Calculated properties

Within DFT-r2SCAN, rhombohedral Ag1 Co3 Ru1 (R3m) (4 GPa) is found to have a dilatation ΔV/V of -2.116 %. Experimentally, Se2 Ti1 (P-3m1) has a volume of 21.60 Å³/atom (diffraction). Within r2SCAN+rVV10, hexagonal Se2 Ti1 (P63mc) is found to have an atomic volume of 22.5 Å^3/atom. orthorhombic Cu1 Li7 (Cmmm) (+4.5% [010]/[100] shear strain) was studied in DFT-PBEsol, where its average DOS within approximately ±0.2 eV of the Fermi level equals 0.385 states/eV per atom, its strain energy Es equals 1.324 meV/atom and its shear stress equals 0.563 GPa. dhcp Al (P63/mmc) was studied in DFT-PBEsol, where its average DOS within approximately ±0.2 eV of the Fermi level equals 0.400 states/eV per atom and its mean Fermi speed equals 12.99 10⁵ m/s.